DFT results

Calculations on the (110) tetragonal NaLiCl<sub>2</sub> surface (P4/mmm) (13.4 Å thick) with r2SCAN meta-GGA yield an ionization energy of 7.03 eV.
With PBE+D3(BJ), we obtain for a sheet of beta-GaS (P63/mmc) (1 layer) an ionization energy of 6.26 eV. When GaS (P63/mmc) is measured, the ionisation energy is 6.5 eV.
Calculations on an atomically thin sheet of monoclinic WMoS<sub>2</sub>Se<sub>2</sub> (Cm) (1 ML) with PBE0@PBE yield an ionization energy of 6.00 eV.
Calculations on an atomically thin sheet of hexagonal tungsten(IV) sulfide (WS<sub>2</sub>) (P6<sub>3</sub>/mmc) (2 monolayers) with r2SCAN+rVV10 yield an ionization energy of 5.46 eV. In the lab, WS2 (R3m) shows an ionisation energy of 5.74 eV (film, 1 layer).
With GGA-PBE, we obtain for the (11-20) trigonal CdZn<sub>3</sub>S<sub>4</sub> surface (P3m1) (3.9 Å thick) an ionization energy of 6.18 eV.
With r2SCAN meta-GGA, we obtain for the (11-20) R8 elemental tin surface (d<sub>slab</sub> = 12.7 Å, hydrogen termination) an ionization energy of 4.47 eV.
With PBE+D3(BJ), we obtain for the (001) tetragonal GeSiO<sub>4</sub> surface (P-42<sub>1</sub>m) (16.7 Å thick) an ionization energy of 6.31 eV.
With GGA-PBE, we obtain for the (111) antifluorite dimagnesium germanide surface (3.7 Å thick) an ionization energy of 3.53 eV.